| crystal | space group | system | measured | method | result |
|---|---|---|---|---|---|
| AlB₃N₄ | No. 160 | (112̄0) surface, 6.7 Å film | - | HSE06 hybrid DFT | γ_surf 1.46 J m⁻² |
| CdHgSSe | No. 31 | (100) surface, 10.6 Å film | - | PET-OMAD-S (machine-learned potential) | γ_surf 0.24 J m⁻² |
| TeO2 | Fdd2 | (010) surface, 7.9 Å film | bulk TeO2 (alpha-TeO2 (paratellurite), P41212): smallest direct gap = 3.79 eV (powder, diffuse reflectance spectroscopy) | HSEsol+SOC | calculated smallest direct gap 4.798 eV |
| Sc₈As₃SeS₄ | No. 166 | I at the S position (site 1 of 2), 1 in 8 | - | r2SCAN meta-GGA | lattice constant a 7.626 Å; cell parameter along the c axis 18.66 Å; average distance from the dopant site to its 6 nearest neighbors 2.922 Å; change in cell volume per atom 2.632 % |
| Cd2Hg2S3Se | Pm | - | - | HSE06 hybrid DFT | calculated width of the largest electronic gap close to E_F 0.893 eV; calculated gap between the highest occupied and lowest unoccupied levels 0.893 eV |
| rutile-type IrO₂ | - | neutral vacancy on the O sublattice, 24-atom cell, Ir-rich | - | PET-MAD-S 1.6 (machine-learned potential) | formation energy E_f 2.63 eV |
| Rb2MoO2S2 | C2/c | (001) surface, 12.7 Å film | - | r2SCAN meta-GGA | γ_surf 0.16 J m⁻² |
| InGa₄AlSb₆ | No. 8 | (010) surface, 19.6 Å film | - | r2SCAN meta-GGA | electron affinity χ 3.83 eV |